{"formula": "Ge1 Mg2 N4 Sn1", "sg": "Pc", "xc": "GLLB-SC", "mean electron mass [m_e]": 0.25}
{"formula": "Ge2 S4 Se4 Si1 Sn1", "sg": "Pm", "case": "neutral antisite tin on the sulfur sublattice (next to 2 Ge and 1 Si), relative to the pure elements, supercell of 24 atoms", "xc": "PBE+D3(BJ)", "defect formation energy [eV]": 0.28}
{"formula": "Fe1 Ni3(100) surface", "sg": "I4/mmm", "case": "3.5-Å-thick slab", "xc": "PBE", "density of states within about 0.2 eV of the Fermi level [states/eV per atom]": 1.273, "spin polarisation near the Fermi level [%]": -69.44, "largest spin moment on one atom [μB]": 3.012}
{"formula": "Ge3 Mg2 O8", "case": "film with its surfaces parallel to the (100) planes, thickness ≈ 10 Å, indices referred to the ordered cell", "xc": "HSE06@PBE", "calculated smallest direct gap [eV]": 5.211}
{"formula": "Cd1 Hg2 Se6 Zn3(010) surface", "sg": "Cm", "case": "6.3-Å-thick slab", "xc": "GLLB-SC", "calculated band gap [eV]": 2.25}
{"formula": "LiHg3", "sg": "P63/mmc", "case": "(0001) surface, 9.6 Å film", "xc": "LDA (VWN)", "remark": "doubtful", "density of states within about 0.2 eV of the Fermi level [states/eV per atom]": 0.401}
{"formula": "18R-zinc monosulfide", "case": "copper at the zinc position (site 6 of 6), 5.56% Cu substitution", "xc": "PBEsol", "remark": "doubtful", "net spin moment of the cell [μB]": 0.106, "largest spin moment on one atom [μB]": 0.033}
{"formula": "ZrFe6Si6", "sg": "P6/mmm", "xc": "TPSS", "remark": "not the ground state", "density of states within about 0.4 eV of the Fermi level [states/eV per atom]": 0.804, "spin polarisation near the Fermi level [%]": -43.87, "largest spin moment on one atom [μB]": 1.301}
{"formula": "Cs2 Se3(100) surface", "sg": "Cmc21", "case": "16.2-Å-thick slab", "xc": "PBE", "electron affinity [eV]": 3.52}
{"formula": "ZrN", "sg": "P63/mmc", "case": "(10-10) surface, 10.9 Å film", "xc": "MACE-MPA-0 (machine-learned potential)", "surface energy [J/m2]": 2.05}
{"formula": "Ga4 In2 P1 Sb5", "sg": "Pm", "case": "neutral antisite antimony on the indium sublattice (next to 1 P and 3 Sb), simulation box of 24 atoms", "xc": "PBE", "mean outward shift of the defect site's first shell of neighbours [Å]": 0.102, "largest shift of a host atom [Å]": 0.379}
{"formula": "C1 N3 Nb1 Ti3(11-20) surface", "sg": "R3m", "case": "7.6-Å-thick slab", "xc": "PBEsol", "work function [eV]": 3.39}
{"formula": "TiSi2-type titanium digermanide", "xc": "PBE", "remark": "doubtful: it includes the strain energy of another functional's geometry", "energy of formation [eV/atom]": -0.41}
{"formula": "Na2MgSiO4", "sg": "Pc", "case": "neutral Mg interstitial, 32-atom cell, from the pure elements", "xc": "WC", "remark": "doubtful: it includes the strain energy of another functional's geometry", "defect formation energy [eV]": 3.20}
{"formula": "rutile hafnium(IV) oxide", "expt.": "HfO2 (monoclinic, P21/c): smallest direct gap 5.61 eV (powder, 300 K, diffuse reflectance)", "xc": "HSE06@PBE", "calculated smallest direct gap [eV]": 5.839}
{"formula": "CsRbTeSe4", "sg": "Cm", "case": "neutral Te-on-Se antisite (site 2 of 2), 28-atom cell", "xc": "HSE06@PBE", "calculated widest gap near the Fermi level [eV]": 1.661, "calculated gap between filled and empty levels [eV]": 1.661}
{"formula": "Ge4SnSiN8", "sg": "Pm", "xc": "PBE", "remark": "doubtful", "hole mass (harmonic mean over directions) [m_e]": 4.591}
{"formula": "Pb1 Se1 Sn2 Te2", "sg": "P3m1", "case": "neutral vacancy on the lead sublattice, simulation box of 24 atoms", "xc": "PBEsol", "mean outward shift of the defect site's first shell of neighbours [Å]": 0.052, "largest shift of a host atom [Å]": 0.218}
{"formula": "Hf1 Se4 V1", "sg": "P2/m", "xc": "PBE", "net moment [μB/atom]": 0.19}
{"formula": "In1 Nb1 S6 Tl4", "sg": "Cm", "xc": "LDA", "bulk modulus [GPa]": 38}
{"formula": "β-copper tetraiodomercurate(101) surface", "sg": "I-42m", "case": "10.8-Å-thick slab", "xc": "r2SCAN", "surface energy [J/m2]": 0.11}
{"formula": "germanium(IV) selenide", "sg": "P-3m1", "case": "neutral vacancy on the selenium sublattice, simulation box of 27 atoms", "xc": "r2SCAN+rVV10", "density of states within about 0.4 eV of the Fermi level [states/eV per atom]": 0.240}
{"formula": "GeSiO4", "sg": "Cmmm", "case": "(010) surface, 12.4 Å film", "xc": "PBE0@PBE", "ionization energy [eV]": 9.58}
{"formula": "Cd1 Mg2 Te4 Zn1", "sg": "P3m1", "case": "neutral lithium interstitial, relative to the pure elements, supercell of 32 atoms", "xc": "PBE", "defect formation energy [eV]": 0.17}